DFT results

We ran rev-vdW-DF2 on BaNa2Mg (Fm-3m) and found that its calculated band gap is 0.0 eV.
We ran hybrid DFT (HSE06) on AlIn₂Sc₂N₅ (R3m, rhombohedral) and found that its calculated band gap is 3.0 eV.
We ran BLYP on SrCuGa2Sn (Imm2) and found that its calculated band gap is 0.0 eV.
When YLiTe₂ (I4₁/amd, tetragonal) is calculated with r2SCAN+D3(BJ)-ATM, the calculated band gap is 1.3 eV.
We ran DFT (PBEsol) on Ca₄AsTe₂Cl (I4/mmm, tetragonal) and found that its calculated band gap is 1.4 eV.
When Cu₄CdCaO₆ (Pmm2, orthorhombic) (+3% (100) biaxial strain) is calculated with HSE12s, the calculated band gap is 0.0 eV.
We ran HSE06+D3(BJ) on W₂Ta₂S₇Se (P3m1, trigonal) and found that its calculated band gap is 0.0 eV.
We ran GW (G0W0 from HSE06) on Al₃GaPAs₃ (R3m, rhombohedral) and found that its calculated band gap is 2.3 eV.
When Ga₂Al₂N₃P (Cm, monoclinic) is calculated with HISS, the calculated band gap is 1.7 eV.
When CuRbSe (I4/mmm, tetragonal) is calculated with hybrid DFT (HSE06), the calculated band gap is 2.3 eV.
We ran DFT (PBEsol) on Mg2HgZnS4 (R3m) and found that its calculated band gap is 1.1 eV.
When Tl₂CaCl₄ (C2/m, monoclinic) is calculated with DFT (r2SCAN), the calculated band gap is 4.0 eV.
We ran hybrid DFT (HSE06) on RbLi₂PS₄ (I4̄2m, tetragonal) and found that its calculated band gap is 3.6 eV.
We ran HISS+SOC on PbHfSr₄O₈ (P2/m, monoclinic) and found that its calculated band gap is 4.3 eV.
We ran GW (G0W0 from r2SCAN) on CdLiNaO₂ (C2/m, monoclinic) (+1.5% (001) biaxial strain) and found that its calculated band gap is 2.6 eV.
We ran HSE12s on Au₂Ca₅O₈ (I4/mmm, tetragonal) and found that its calculated band gap is 3.3 eV.
We ran hybrid DFT (HSE06) on Al₂BaB₂O₇ (R32, rhombohedral) and found that its calculated band gap is 6.4 eV. Measurements on it find an optical gap of 6.19 eV.
When Cs2TaBiO6 (Fm-3m) is calculated with DFT (PBEsol), the calculated band gap is 0.0 eV.
When RhAuO₂ (P6₃/mmc, hexagonal) is calculated with M05-2X, the calculated band gap is 5.2 eV.
When MnHgS2 (P3m1) is calculated with hybrid DFT (HSE06), the calculated band gap is 1.0 eV.
We ran hybrid DFT (HSE06) on KNO₃ (R32, rhombohedral) and found that its calculated band gap is 5.2 eV.
We ran HISS on Hg₃CdMgSe₅ (R3m, rhombohedral) and found that its calculated band gap is 0.9 eV.
When SrPt₂SiAl (I4̄m2, tetragonal) (lattice fixed to that of SrPt₂GaAl) is calculated with hybrid DFT (HSE06), the calculated band gap is 0.0 eV.
We ran SCAN+rVV10 on SnTe (R3̄m, rhombohedral) and found that its calculated band gap is 0.0 eV. As measured, SnTe (rock salt, Fm-3m) has a band gap of 0.18 eV.